formula	space group	case	expt.	method	remark	result
AuCu3Sn4	P2/m	-	-	MACE-MPA-0 (machine-learned potential)	-	bulk modulus B 71 GPa
InAlO$_{3}$	#155	-	-	MACE-MPA-0 (machine-learned potential)	-	bulk modulus B 186 GPa
2H-SiC	-	wurtzite input cell	SiC (cubic, F-43m): bulk modulus = 225 GPa	GGA-PBE	-	bulk modulus B 214 GPa
Mo$_{2}$S$_{3}$Se	#156	[0001] axis strained uniaxially by -3%	-	PBE+D2	-	electron effective mass m* 0.56 mₑ
Cu2GaAlO4	P-3m1	-	-	GGA-PBE	-	calculated minimum direct energy gap 1.948 eV
bcc Ir	-	-	-	SCAN	doubtful: the cell isn't fully relaxed	net spin moment 0.0 μB/atom
HfSiO4	P-6m2	+1% biaxial strain in the (10-10) plane	unstrained HfSiO4 (I41/amd): volume = 10.73 Å³/atom (diffraction)	SevenNet-0 (machine-learned potential)	-	cell volume per atom 24 Å^3/atom
Sn$_{2}$PI	#26	-2.25% isotropic strain within the (100) plane	-	rev-vdW-DF2	-	unit-cell edge length a 4.160 angstrom; lattice parameter b 4.959 angstrom; cell length c 11.77 angstrom; theoretical density 5.406 g/cc; average nearest-neighbor distance 2.732 angstrom; minimum first-shell distance around Sn 2.530 angstrom
CsCl-type AuTi	-	-	AuTi (Pmma): ordered moment = 0.15 μB (for Ti, at 2 K, by neutron diffraction, on a polycrystal)	DFT-LDA	-	DOS within ~0.2 eV of E$_{F}$ 1.779 states/eV per atom; mean Fermi velocity ⟨v$_{F}$⟩ 2.548 10⁵ m/s; spin polarization P close to the Fermi level 10.01 %; largest local magnetic moment (spin contribution) 0.217 μB
In	Fm-3m	-	-	WC	-	DOS within ~0.2 eV of E$_{F}$ 0.454 states/eV per atom; mean Fermi velocity ⟨v$_{F}$⟩ 14.60 10⁵ m/s; elastic stiffness c12 44.11 GPa
Co$_{3}$PtNi$_{8}$	#12	-	-	r2SCAN meta-GGA	-	DOS within ~0.4 eV of E$_{F}$ 0.988 states/eV per atom; spin polarization P close to the Fermi level -70.45 %; largest local magnetic moment (spin contribution) 1.978 μB
GeSiN$_{2}$O	#8	+1% isotropic strain within the (001) plane	-	DFT-LDA	-	calculated band gap 3.4 eV
α′-Ag$_{3}$In	-	-	a = 4.144 Å (diffraction)	GGA-PBE	-	theoretical density 9.592 g/cc; average nearest-neighbor distance 2.994 angstrom; unit-cell edge length a 4.234 angstrom; mean distance between the silver site and the 12 closest atoms 2.994 angstrom
V$_{5}$B$_{2}$Si	#140	[100] axis strained uniaxially by +2.4%	-	r²SCAN+rVV10	-	DOS within ~0.4 eV of E$_{F}$ 0.443 states/eV per atom
HfSnS2Te2	P3m1	-1% biaxial strain in the (0001) plane	-	PBE+D3(BJ)	-	cell volume per atom 26 Å^3/atom
BiRuFe$_{2}$O$_{6}$	#146	-	-	SCAN	-	net spin moment 0.1 μB/atom
Ag$_{2}$GeWSe$_{6}$	#146	-	-	GGA-PBEsol	-	formation energy per atom -0.1 eV atom⁻¹
SrPbF$_{4}$	#166	-	-	GGA-PBE	-	direction-averaged hole mass m$_{h}$ (harmonic mean) 5.491 mₑ
AlScO$_{3}$	#156	-	-	GGA-PBE	doubtful	direction-averaged hole mass m$_{h}$ (harmonic mean) 1.460 mₑ
WReO$_{6}$	#225	-	-	GGA-PBEsol	-	cell volume per atom 14 Å^3/atom
CoSO$_{4}$	#63	-	CoSO4 (Pnma): volume = 11.45 Å³/atom (diffraction)	PET-OMat-S (machine-learned potential)	-	cell volume per atom 12 Å^3/atom
Li$_{2}$TiWO$_{6}$	#146	under 3 GPa	-	GGA-PBEsol	-	volumetric change -3.103 %
RuCoSn2	P6/mmm	-	-	GGA-PBE	-	DOS within ~0.4 eV of E$_{F}$ 0.858 states/eV per atom; spin polarization P close to the Fermi level -18.91 %; largest local magnetic moment (spin contribution) 0.794 μB
CaHfAs$_{2}$	#166	-1% isotropic strain within the (0001) plane	-	MACE-MPA-0 (machine-learned potential)	-	cell volume per atom 23 Å^3/atom
YInGa2O6	R3	-	-	MACE-MPA-0 (machine-learned potential)	without LO-TO splitting	highest-frequency Γ mode without LO–TO splitting 613 cm^-1
InGaZnO4	R3m	-2% biaxial strain in the (0001) plane	-	PET-OMAD-S (machine-learned potential)	-	cell volume per atom 11 Å^3/atom
SnSi$_{3}$O$_{8}$	#143	using the GeSi$_{3}$O$_{8}$ cell parameters	-	r2SCAN meta-GGA	-	average nearest-neighbor distance 1.621 angstrom; mean distance between the tin site and the 4 closest atoms 1.912 angstrom
L10-ordered MnGa	-	AFM stacking of FM (001) layers	-	GGA-PBEsol	-	net spin moment 0.0 μB/atom
half-Heusler CePdBi	-	-	-	GGA-PBEsol	-	largest local magnetic moment (spin contribution) 0.855 μB
ZnSnN$_{2}$	#46	-	-	PET-MAD-S 1.6 (machine-learned potential)	-	cell volume per atom 17 Å^3/atom
AsAlNSb	P3m1	-	-	GGA-PBEsol	doubtful: the cell is unstable against strain in DFT	elastic stiffness c11 -351.1 GPa; elastic stiffness c12 500.7 GPa; elastic stiffness c13 49.05 GPa; elastic stiffness c33 116.8 GPa; elastic stiffness c44 10.12 GPa
Ni3Zn	Pm-3m	-	-	GGA-PBEsol	-	elastic stiffness c12 175.6 GPa; elastic stiffness c44 121.5 GPa; largest local magnetic moment (spin contribution) 0.453 μB; Poisson's ratio (Voigt–Reuss–Hill average) 0.332; v$_{L}$ (polycrystal) 5.719 km/s; isotropic aggregate V$_{S}$ 2.866 km/s